Calculated properties

## tetragonal Ge<sub>3</sub>Ru<sub>4</sub>V (I4/mmm, no. 139)
DFT-PBEsol results
average volume per atom: 13.4 Å3/atom

## Mg5Zr2Ta2 (Immm)
DFT-r2SCAN results
average volume per atom: 21.3 Å3/atom

## monoclinic ordered Ta<sub>0.5</sub>Nb<sub>0.5</sub>MoAs<sub>4</sub> (Pm, no. 6)
MACE-MPA-0 (machine-learned potential) results
average volume per atom: 17.6 Å3/atom

## triclinic In<sub>3</sub>La<sub>2</sub>SSe<sub>5</sub>Y (P1, no. 1)
DFT-HSE06 results
average volume per atom: 30.4 Å3/atom

## Mg2Hg3Te5 (F222)
DFT-PBEsol results
average volume per atom: 34.0 Å3/atom

## orthorhombic CCr<sub>2</sub>LaLuSi<sub>2</sub> (Cmcm, no. 63)
r2SCAN+rVV10 results
average volume per atom: 16.7 Å3/atom

## cubic Mg<sub>2</sub>PdSc (F-43m, no. 216)
DFT-PBEsol results
average volume per atom: 18.4 Å3/atom

## LaSO (Cmce)
CHGNet 0.3.0 (machine-learned potential) results
average volume per atom: 19.6 Å3/atom
lab value: volume 19.43 Å³/atom (diffraction)